First-principles data

Compound  Space group  Case  Method  Energy of formation [eV per atom]  expt.
TiHf2N4  Pnma  -  r2SCAN  -1.81  -
Ag3AsO4  P-43n  no spin  r2SCAN+rVV10  -0.77  Ag3AsO4 (P-43n): formation enthalpy -634 kJ/mol (at 298 K)
TcClF3  I4mm  -  r2SCAN+rVV10  -1.94  -
Pd2ZnSiO5  P2/m  -  r2SCAN  -1.53  -
RuSrO5  P4/nmm  -  r2SCAN  -1.38  -
SnZrBaO5  R-3m  -  r2SCAN  -2.90  -
CrMg5As4  P-3m1  -  r2SCAN+rVV10  -0.64  -
CrFeBa2O5  P-3m1  -  r2SCAN+U  -2.50  -
SnFeNiMgSe4  Pm  -  r2SCAN+rVV10  -0.59  -
V2SnO4  P21/c  -  r2SCAN+U+rVV10  -2.20  -
TaCO4  P42/mnm  -  r2SCAN  -2.25  -
GaBi3Se6  C2/m  -  r2SCAN+rVV10  -0.48  -
Al2CoMn  I4/mmm  -  r2SCAN  -0.35  -
BiIn2Se  P4mm  no spin  r2SCAN+rVV10  -0.28  -
Be4BP  Pnma  -  r2SCAN  -0.08  -
TiHf2O5  Amm2  -  r2SCAN+U  -3.27  -
HgCsF2  P4/mmm  -  r2SCAN  -2.03  -
Ag2GeO3  Pnma  no spin  r2SCAN+rVV10  -0.97  -
Ta7Si2N10  P63/mmc  -  r2SCAN  -1.28  -
Fe5Ga2Si  I4/mmm  -  r2SCAN  -0.12  -
Cs26B2P6Te7  P-3  -  r2SCAN  -0.78  -
CuBiSe2  Pnma  -  r2SCAN+rVV10  -0.31  CuBiSe2 (phase not stated): formation enthalpy -105.9 kJ/mol (298 K, EMF)
Ni2Pb2O7  Fd-3m  -  r2SCAN  -0.94  -
SnLa2O4  P31  -  r2SCAN+rVV10  -2.94  -
Mo3RhO12  P1  -  r2SCAN+U  -1.49  -
NbGa3B2  P-1  -  r2SCAN  -0.33  -
Sn2ZrHfO6  P21/c  -  r2SCAN+rVV10  -2.85  -
Sr3GeBr2  Immm  -  r2SCAN+rVV10  -1.56  -
BeHgCu2O5  Cmcm  -  r2SCAN+rVV10  -0.90  -
CrAlCu2O4  P-3m1  -  r2SCAN+U  -2.06  -
MoCrN2  Pmn21  -  r2SCAN  -0.66  -
Bi3Pd5Sc2  P3m1  -  r2SCAN+rVV10  -0.63  -